[HSE06] LiMgPtAs (#216): bulk elastic modulus = 101 GPa
[PET-MAD-S 1.6 (machine-learned potential)] Mg4LaZn3 (#123) (remark: doubtful: the cell is unstable against strain in DFT): bulk elastic modulus = 48 GPa
[EAM (force field)] MoCuAl (#74): bulk elastic modulus = 141 GPa
[PBEsol] ScAl3 (R-3m): bulk elastic modulus = 92 GPa [experimental value: ScAl3 (L12 ordered cubic, Pm-3m): bulk modulus = 91.5 GPa (298 K)]
[PBEsol] AgMg3Zn2 (Amm2): bulk elastic modulus = 59 GPa
[PBEsol] SrTiF6 (R-3): bulk elastic modulus = 51 GPa
[PBEsol] PdTeO4 (#15): bulk elastic modulus = 33 GPa
[HSE06] ordered Mo0.25W0.75C (#8): bulk elastic modulus = 209 GPa
[PET-OMat-S+D3(BJ) (machine-learned potential)] stannite Cu2HgGeTe4: bulk elastic modulus = 52 GPa
[PBEsol] HfNbNiSi3 (#38): bulk elastic modulus = 155 GPa
[PBEsol] ZrPt6Si4 (#187): bulk elastic modulus = 224 GPa
[PBEsol] LaYGa2 (#123): bulk elastic modulus = 65 GPa